Q: What does r²SCAN give for NbRh (space group P4/mmm) (+0.8% biaxial strain in the (100) plane)?
A: The volume is 15.8 Å^3/atom.
As measured, unstrained NbRh (P4/mmm) has a volume of 15.38 Å³/atom (diffraction).

Task: estimate the LDA result for SrZnInCdGa (space group C2) (remark: doubtful: it includes the strain energy of another functional's geometry).
Answer: ΔH_mix relative to SrZnInGa₂ (Imm2) and SrZnInCd₂ (Imm2) 24.76 meV/atom

Q: What does PBEsol give for BeCd₂S₂Se (space group Imm2) (remark: without LO-TO splitting)?
A: The highest-frequency Γ mode without LO–TO splitting is 501 cm-1.

Task: estimate the HSE06 result for ordered LiGaS₁.₅Se₀.₅ (space group C2).
Answer: calculated Eg 3.94 eV

Q: What does PET-MAD-S 1.6 (machine-learned potential) give for Ge₄RuP₄ (space group P1) (under biaxial strain of +3% in the (001) plane, other dimensions fixed) (remark: without LO-TO splitting)?
A: The highest-frequency Γ mode without LO–TO splitting is 361 cm-1.

Task: estimate the MS2 result for intermetallic Mg₂CoPtCu₄ (space group I4/mmm) (remark: not the ground state; doubtful: it includes the strain energy of another functional's geometry).
Answer: E_f -0.17 eV per atom

Q: What does BEEF-vdW give for MgGa₂Se₂Te₂ (space group C2) (remark: without LO-TO splitting)?
A: The highest-frequency Γ mode without LO–TO splitting is 251 cm-1.

Q: What does r²SCAN give for Ca3Al2Se6 (space group R3) (remark: without LO-TO splitting)?
A: The highest-frequency Γ mode without LO–TO splitting is 414 cm-1.